Calculated properties

Calculations on C₆H₃Cl₂NO₂ (P2₁/m, monoclinic) with HSE06+D3(BJ) (remark: doubtful: the result may have an error that comes from the set-up or the analysis) yield an electron effective mass of 2.47 m_0.
With rVV10, we obtain for C22H15Br2O6P (P1) (remark: doubtful) an electron effective mass of 4.28 m_0.
Calculations on Cs₂PdF₃Cl (Amm2, orthorhombic) with vdW-DF2 (remark: doubtful) yield an electron effective mass of 2.33 m_0.
Calculations on RbAu₂PSe₄ (I222, orthorhombic) (+0.75% biaxial strain in the (001) plane) with DFT-PBEsol yield an electron effective mass of 0.70 m_0.
With DFT-PBEsol, we obtain for RbK₄AgAs₂ (R3̄m, rhombohedral) an electron effective mass of 0.19 m_0.
With SG4, we obtain for GeSi₅ (C222, orthorhombic) (+3% biaxial strain in the (001) plane, other dimensions held) (remark: doubtful: the gap is so narrow that the bands may be inverted) an electron effective mass of 0.26 m_0.
With GLLB-SC, we obtain for SrCu2SiS4 (P-42c) an electron effective mass of 0.29 m_0.
Calculations on SiO₂ (P6₃22, hexagonal) (-2.4% uniaxial strain along [0001]) with DFT-HSE06 yield an electron effective mass of 0.58 m_0. When SiO2 (amorphous) is measured, the electron mass is 0.5 m_e (film, tunnelling effective mass, thermally grown thin oxide, Fowler-Nordheim tunnelling).
With DFT-r2SCAN, we obtain for K7In5Sb4O16 (P2) (remark: doubtful) an electron effective mass of 1.85 m_0.
Calculations on Ga₄BP₅ (R3m, rhombohedral) (at 6 GPa) with r2SCAN+D3(BJ) yield an electron effective mass of 0.25 m_0.
Calculations on K₈NaLi₃P₄ (Imm2, orthorhombic) with DFT-PBEsol yield an electron effective mass of 0.17 m_0.
With mBEEF, we obtain for C₁₀H₈ClN₃ (P1̄, triclinic) an electron effective mass of 4.61 m_0.
With DFT-HSE06, we obtain for In₂Al₄As₅Sb (P3m1, trigonal) (+1% biaxial strain in the (0001) plane, other dimensions held) an electron effective mass of 0.10 m_0.
Calculations on ordered CdS₀.₅Se₀.₅ (P3m1, trigonal) (+1.12% shear strain between [11-20] and [1-100]) with DFT-PBEsol yield an electron effective mass of 0.08 m_0.
Calculations on PbZrO₃ (Amm2, orthorhombic) (+1.5% uniaxial strain along [001], other dimensions held) with DFT-PBEsol yield an electron effective mass of 0.35 m_0.
Calculations on BaYSe₂H (P4/mmm, tetragonal) with DFT-r2SCAN yield an electron effective mass of 0.45 m_0.
With HISS, we obtain for hcp Ar (P6₃/mmc, hexagonal) (at 1 GPa) an electron effective mass of 0.55 m_0. In the lab, Ar (solid, Fm-3m) at ambient pressure shows an electron mass of 0.5 m_e (from Wannier series of Xe impurity, impurity exciton spectra).
Calculations on BaGeBr₆ (Fm3̄m, cubic) with DFT-r2SCAN yield an electron effective mass of 0.47 m_0.
With DFT-PBEsol, we obtain for Cs₂LuScS₄ (R3̄m, rhombohedral) an electron effective mass of 0.51 m_0.
With DFT (LDA), we obtain for MoSe₂ (P6̄m2, hexagonal) (at 0.5 GPa) an electron effective mass of 0.62 m_0. In experiments on MoSe2 (1H monolayer, P63/mmc), the electron mass is 0.8 m_e (monolayer, temperature dependence of Shubnikov-de Haas oscillation amplitude).
With DFT-PBEsol, we obtain for In3Al2B3P8 (P222) (+2% biaxial strain in the (010) plane, other dimensions held) an electron effective mass of 0.31 m_0.
Calculations on ZnAlNO (Pmc2₁, orthorhombic) with LDA+U+SOC yield an electron effective mass of 0.27 m_0.
With HSE06+D3, we obtain for C₄H₂N₄S₄ (C2/c, monoclinic) (at 3 GPa) (remark: doubtful: two programs disagree under rVV10) an electron effective mass of 2.41 m_0.
With DFT-r2SCAN, we obtain for zinc-blende InP (F4̄3m, cubic) (+4.5% shear strain between [001] and [110]) an electron effective mass of 0.07 m_0. As measured, unstrained InP (F-43m) has an electron mass of 0.075 m_e (300 K).